Computed values

MgGeP2O8 [C2/m, monoclinic] by PBEsol -> elastic Debye temperature 652.4 K
ordered Sn0.5Ge0.5O2 [Cmmm, orthorhombic] by r²SCAN -> elastic Debye temperature 638.8 K
CdSr2B2O6 [C2/m, monoclinic] by PBEsol -> elastic Debye temperature 411.1 K
AlLaB2O6 [R-3, rhombohedral] by PBEsol -> elastic Debye temperature 549.4 K
SnTlI3 [R-3, rhombohedral] by r2SCAN+rVV10 -> elastic Debye temperature 52.50 K
IrGe [P63/mmc, hexagonal] by PBEsol -> elastic Debye temperature 304.0 K; vs measured: IrGe (Pnma): Debye temperature = 160 K (polycrystal, calorimetric, T^3 term of normal-state low-temperature heat capacity)
VW3CN [Imm2, orthorhombic] by PBEsol -> elastic Debye temperature 512.8 K
TiInAlZnO6 [R3, rhombohedral] by MACE-MPA-0 (machine-learned potential) -> elastic Debye temperature 501.4 K